1. tetragonal vanadium diantimonide (No. 140), (101)-oriented surface, film 4.2 angstroms in thickness: DFT (r2SCAN) workfunction 4.19 eV
2. orthorhombic ordered NbAs₀.₅P₀.₅ (No. 44), (010)-oriented surface, film 6.8 angstroms in thickness: revPBE+SOC density of states N(E) averaged over approximately E_F ± 0.2 eV 0.577 states/eV per atom
3. monoclinic ordered W₀.₅Mo₀.₅S₀.₅Se₁.₅ (No. 8), 2D slab, 2-layer slab: r²SCAN+D3(BJ) hole effective mass (harmonic mean over directions) 1.317 m0
4. Al2PAs (Cm): PW91 (remark: doubtful: it includes the strain energy of another functional's geometry) formation enthalpy -0.60 eV atom⁻¹
5. cubic cesium hexachlororhenate (No. 225), substitutional S on the Cl site, substituted fraction x = 1/24: DFT (PBEsol) net μ_spin per cell 11 Bohr magnetons, largest atomic spin magnetic moment 2.284 Bohr magnetons
6. face-centered cubic ruthenium, neutral Ru vacancy, 27-atom host supercell, chemical potentials taken from the elemental phases: DFT (PBEsol) formation energy E_f 2.78 eV
7. In2PAs (R3m), (11-20) surface, 8.5 Å film: DFT (r2SCAN) E_vac − E_CBM 3.92 eV
8. rhombohedral ordered Mg₀.₅Cd₀.₅TiO₃ (No. 146): DFT (PBEsol) a-axis lattice constant 5.156 Å, unit-cell parameter c 14.24 Å
9. rhombohedral AlGaO₃ (No. 148), (0001)-oriented surface, film 17.9 angstroms in thickness: WC theoretical E_g 3.53 eV [observed: AlGaO3 (alloy, R-3c): band gap 6.45 eV (film, XPS energy-loss onset)]
10. monoclinic Cr₅W₂ (No. 12): DFT (PBEsol) bulk modulus B 286 GPa
11. trigonal ZnCd₅S₆ (No. 156), neutral missing S atom (site 3 of 6), cell size N_atoms = 48: HSE06@PBE theoretical largest energy gap near the Fermi level 1.795 eV, theoretical highest occupied to lowest unoccupied eigenvalue gap 1.795 eV
12. Nb2C (P-3m1), (11-20) surface, 12.5 Å film: DFT (PBE) mean nearest-neighbor separation 2.145 Å, slab thickness d between the centres of the outermost atoms 10.81 Å, shortest interatomic distance d_min 2.087 Å
13. c-boron phosphide, (110)-oriented surface, film 16.1 angstroms in thickness: DFT (PBE) E_vac − E_VBM 5.50 eV
14. monoclinic AlInS₃ (No. 8), 2D slab, 2-layer slab: PBE+D3(BJ) (remark: doubtful) E_vac − E_VBM 6.51 eV
15. rhombohedral PbInTe₂ (No. 166), substitutional Cl on the Te site, x_Cl = 25%: DFT-LDA (remark: doubtful) density of states N(E) averaged over approximately E_F ± 0.4 eV 0.326 states/eV per atom
16. SrSi2 (P4332), (001) surface, 4.9 Å film: DFT (PBEsol) workfunction 3.39 eV
17. monoclinic magnesium metagermanate (No. 12): hybrid DFT (HSE06) theoretical smallest direct gap 4.548 eV [observed: MgGeO3 (Pbca): optical gap 5.68 eV (polycrystal, 295 K, diffuse reflectance)]
18. monoclinic NiPtGeSi (No. 11), (010)-oriented surface, film 5.3 angstroms in thickness: DFT (PBEsol) mean nearest-neighbor separation 2.301 Å, slab thickness d between the centres of the outermost atoms 3.653 Å, shortest interatomic distance d_min 2.212 Å
19. trigonal ordered Sn₀.₂₅Si₀.₂₅Ge₀.₅ (No. 156), (112̄0)-oriented surface, H-capped slab of thickness 8.2 Å: MACE-MPA-0 (machine-learned potential) surface energy γ relative to the bulk crystal and gas-phase H₂ 0.257 J/m²
20. monoclinic Mo₂WTa (No. 10), substitutional Zr on the Ta site, x_Zr = 25%: DFT (PBE) density of states N(E) averaged over approximately E_F ± 0.4 eV 0.515 states/eV per atom
21. ordered NbTe₁.₅S₀.₅, 2D slab: DFT (r2SCAN) mean nearest-neighbor separation 2.618 Å, vertical distance between the top and bottom atoms 3.989 Å, a-axis lattice constant 7.215 Å, unit-cell parameter b 12.56 Å, average nearest-neighbor distance for niobium atoms 2.439 Å
22. CdHgTe2 (P3m1), neutral Cd vacancy, 36-atom cell, from the pure elements: PET-OMat-S (machine-learned potential) formation energy E_f 1.98 eV
23. hexagonal AlSc₂ (No. 194): DFT (PBE) density of states N(E) averaged over approximately E_F ± 0.2 eV 1.243 states/eV per atom
24. orthorhombic NiCoFe (No. 44): DFT (PBE) density of states N(E) averaged over approximately E_F ± 0.2 eV 1.133 states/eV per atom, average v_F 2.449 10⁵ m/s, spin polarization near the Fermi level -72.41 %, largest atomic spin magnetic moment 2.582 Bohr magnetons